Computed values

GW (G₀W₀@r2SCAN) gives Mg2Pb2Zn3S7 [Cm] a calculated Eg of 2.1 eV.
r2SCAN gives ordered Nb2.5Ta0.5W2 [P4/mmm] (remark: doubtful) an elastic-constant Debye temperature TD of 276.9 K.
HSE06 predicts that AuCu2GaS4 [I-42m] (+1% equibiaxial strain in (001)) has a calculated Eg of 0.0 eV.
MS-B86bl gives RhCu3 [I4/mmm] a calculated Eg of 0.0 eV.
SCAN predicts that Al2NP [Pmn21] has a calculated Eg of 0.7 eV.
PBEsol predicts that ordered V3Te0.5Se0.5 [P3] has a formation energy from the elements of -0.3 eV atom⁻¹.
LDA predicts that PdNi2Cu2In [P3m1] has a density of states N(E) averaged over approximately EF ± 0.2 eV of 0.564 states/eV per atom.
HSE06+BSE predicts that La2Zr2O7 [C2/m] has a real part of the complex refractive index at 589 nm with excitonic effects of 1.988.
Experimentally, VRh (P4/mmm) has a = 2.749, c = 3.595 Å (diffraction). r2SCAN predicts that L10 VRh has a unit-cell edge length a of 2.723 Å, a c lattice constant of 3.626 Å, a volumetric mass density of 9.499 g/cm³ and an average distance from each atom to its closest neighbor of 2.645 Å.
N12 predicts that Cd2ZnHgTe4 [Pmm2] (remark: doubtful: it includes the strain energy of another functional's geometry) has a formation energy from the elements of -0.3 eV atom⁻¹.
r2SCAN+D3(BJ) predicts that ScBr2I [C2/m] has a direction-averaged hole mass mh (harmonic mean) of 0.748 m0.
r2SCAN predicts that Y2Cr2C3 [C2/m] (-2% equibiaxial strain in (001)) has a distance from C to its farthest first-shell neighbor of 2.003 Å and a lattice strain Δd/d0 of the (001) planes of 1.712 %.
LDA predicts that NbSe2 [Pa-3] has a formation energy from the elements of -0.5 eV atom⁻¹.
r2SCAN gives TiNiC2 [P4/nmm] a formation energy from the elements of -0.3 eV atom⁻¹.
PET-OMAD-S+D3(BJ) (machine-learned potential) predicts that Ag2TeCl6 [R-3] (-1% equibiaxial strain in (11-20)) has a volume of 23 Å³/atom.
r2SCAN predicts that K2NiF4-type Rb2ZnF4 has a volume of 17 Å³/atom.